DFT results

Formula  Space group  System  Functional  Remark  Result  measured
CrHfZrSe  No. 38  1/1 superlattice  MACE-MPA-0 (machine-learned potential)  -  shear modulus (Hill average) 38.46 GPa; Young's modulus (Hill average) 102.6 GPa; highest zone-centre vibration of the computed cell 205.1 cm⁻¹; Poisson's ratio (Hill average) 0.334; longitudinal speed of sound in a polycrystal 4.133 km/s; transverse speed of sound in a polycrystal 2.062 km/s  -
GaInAg4  No. 12  2/2 superlattice  r²SCAN  -  volume 18 Å³ per atom  -
Ba3STeSe  No. 13  2/2 superlattice  PBEsol  -  volume 36 Å³ per atom  -
SrNiAu2  R3m  -  PBEsol  -  formation energy -0.3 eV per atom  -
Zn4Ba2Si3Ge  No. 38  -  HSE06  -  calculated band gap 0.0 eV  -
RhY  No. 194  -  r²SCAN  -  formation energy -0.8 eV per atom  RhY (Pm-3m): formation enthalpy -152.2 kJ/mol (powder, direct synthesis calorimetry at 1473 K)
Al2RuCu  No. 123  4/4 superlattice  LDA  doubtful: it includes the strain energy of another functional's geometry  formation energy -0.4 eV per atom  -
AlScTe2  No. 187  2/2 superlattice  PET-OMat-S (machine-learned potential)  -  volume 26 Å³ per atom  -
AuAgP2O4  No. 6  1/1 superlattice  LDA  doubtful: it relaxed to a cell whose proportions differ from the given one's by over 8%  volume 14 Å³ per atom  -
CoCr2  No. 227  -  HSE06  -  formation energy 1.3 eV per atom  -
W5Nb  No. 12  -  PBEsol  -  density of states within about 0.4 eV of the Fermi level 0.415 states/eV per atom  -
Nb2AlGa  P2/c  2 + 2 superlattice  PET-OMat-S (machine-learned potential)  -  bulk modulus 142 GPa  -
MoTiCN  No. 164  -  r²SCAN-L  -  magnetic moment 0.2 μB per atom  -
Zn3Ta  No. 187  -  mBEEF  -  density of states within about 0.4 eV of the Fermi level 0.504 states/eV per atom  -
InCu2Zr3  No. 123  -  BEEF-vdW  -  formation energy -0.2 eV per atom  -
Ga2In2AsPSb2  No. 3  1/1 superlattice  r²SCAN+D3(BJ)  doubtful: it includes the strain energy of another functional's geometry  formation energy -0.3 eV per atom  -